Simulation summary

Crystal, Space group, Case, expt., Functional, Volume [Å³ per atom]
TiSi3C4, P3m1, at 1.5 GPa, -, MACE-MPA-0 (machine-learned potential), 11.2
trigonal gallium aluminum nitride GaAlN2, #156, -, -, GGA-PBE, 11.2
monoclinic Ti2SiGe, #12, (001)-plane biaxial strain: +2.4%, -, PET-MAD-S 1.6 (machine-learned potential), 15.6
cubic sodium tantalum niobium oxide Na2TaNbO6, #225, uniaxially strained by +2% along [110], -, MACE-MPA-0 (machine-learned potential), 12.9
rhombohedral indium aluminum oxide InAlO3, #155, (10-10)-plane biaxial strain: +1%, -, GGA-PBEsol, 10.7
trigonal Ir-Cu compound IrCu2, #164, -, -, PET-OMat-S (machine-learned potential), 13.0
orthorhombic ruthenium titanium oxide RuTiO4, #65, -, -, PET-OMat-S (machine-learned potential), 10.8
Ta2Ru2Ni3Si8, R3m, +1.5% biaxial strain in the (0001) plane, -, GGA-PBEsol, 14.8
Pb2NiN2, I4/mmm, at 12 GPa, -, vdW-DF2, 17.1
rhombohedral gallium aluminum nitride Ga3AlN4, #160, -, -, PET-MAD-S 1.6 (machine-learned potential), 11.1
antiperovskite La3InN, Pm-3m, -, volume 26.96 Å³/atom (diffraction), CHGNet 0.3.0 (machine-learned potential), 27.4
tetragonal lead hafnium tin oxide Pb2HfSnO6, #123, external pressure of 20 GPa, -, r²SCAN, 12.6
trigonal iron zinc mercury antimonide Fe2ZnHgSb4, #164, -, -, MACE-MPA-0 (machine-learned potential), 21.3
rhombohedral cesium gallium niobium bromide Cs4GaNbBr12, #166, -, -, GGA-PBE, 39.3
alpha-cesium lead iodide, #221, -, "CsPbI3 (Pnma): volume 44.51 Å³/atom (295 K, diffraction)", r²SCAN, 51.2
tetragonal zirconium hafnium oxide ZrHfO4, #115, -, -, GGA-PBE, 11.4
cubic perovskite lanthanum titanium trioxide, -, -, volume 12.05 Å³/atom (diffraction), GGA-PBEsol, 12.0
SiC, P-6m2, -, "SiC (24-layer polytype, R3m): volume 10.37 Å³/atom (diffraction)", MACE-MPA-0 (machine-learned potential), 10.9
tetragonal Hf-Hg compound Hf2Hg, #139, -, -, GGA-PBE, 21.9
hexagonal titanium tantalum aluminum carbide TiTa8AlC6, #187, -, -, GGA-PBEsol, 12.8
rutile-type zirconia, -, -, ZrO2 (P21/c): volume 11.88 Å³/atom (diffraction), CHGNet 0.3.0 (machine-learned potential), 13.3
cubic perovskite rubidium magnesium fluoride, #221, -, -, LAK, 13.3
monoclinic HfWGe2Si2, #5, -, -, GGA-PBEsol, 15.3
TiSnS4, P-4m2, -, -, GGA-PBEsol, 19.9